SOGGA predicts that Ga7AlN5As3 (P3m1, trigonal) (biaxially strained by -3% in the (0001) plane) has a cell volume per atom of 14.2 Å^3/atom.

HSE gives Nb5Ag (Cmmm, orthorhombic) (-3% [100] uniaxial strain) a cell volume per atom of 17.6 Å^3/atom.

HSE predicts that La2Pt4ZnAg3 (C222, orthorhombic) (biaxially strained by +2% in the (100) plane) has a cell volume per atom of 21.1 Å^3/atom.

r²SCAN predicts that Cd3Zn3S2Se4 (P3m1, trigonal) has a cell volume per atom of 24.6 Å^3/atom.

GGA-PBEsol gives rock-salt SrSe (Fm-3m, cubic) a cell volume per atom of 29.8 Å^3/atom. In experiments on it, the volume is 30.23 Å³/atom (diffraction).

GGA-PBEsol gives orthorhombic MoB (biaxially strained by +1.6% in the (001) plane) a cell volume per atom of 10.4 Å^3/atom. Experiment gives unstrained MoB (I41/amd) a volume of 10.23 Å³/atom (diffraction).

GGA-PBEsol gives LuSF (Cmcm, orthorhombic) a cell volume per atom of 15.6 Å^3/atom. When LuSF (R-3m) is measured, the volume is 18.72 Å³/atom (diffraction).

MACE-MPA-0 (machine-learned potential) gives TiMg2 (P6/mmm, hexagonal) a cell volume per atom of 20.3 Å^3/atom.

r²SCAN+rVV10 gives Mg2Zn2SnGeO8 (C2/m, monoclinic) a cell volume per atom of 10.8 Å^3/atom.

r²SCAN gives half-Heusler TiPtGe (biaxially strained by -1.5% in the (110) plane) a cell volume per atom of 17.2 Å^3/atom.

PET-OMat-S (machine-learned potential) predicts that TiAg (Pmma, orthorhombic) (biaxially strained by -1.2% in the (010) plane) has a cell volume per atom of 17.2 Å^3/atom. In the lab, unstrained TiAg (P4/mmm) shows a volume of 17.17 Å³/atom (diffraction).

DFT-LDA predicts that half-Heusler YPdSb (biaxially strained by -2.4% in the (001) plane) has a cell volume per atom of 22.0 Å^3/atom.

BEEF-vdW predicts that Sr2Li2HfSe5 (C2/m, monoclinic) has a cell volume per atom of 25.1 Å^3/atom.

GGA-PBEsol gives VRuRhPt (Pmmm, orthorhombic) a cell volume per atom of 13.5 Å^3/atom.

OFR2 predicts that Zr2Si (P-62m) has a cell volume per atom of 19.5 Å^3/atom. As measured, Zr2Si (I4/mcm) has a volume of 19.29 Å³/atom (diffraction).

r²SCAN+SOC predicts that In2Sn (P63/mmc) has a cell volume per atom of 26.9 Å^3/atom.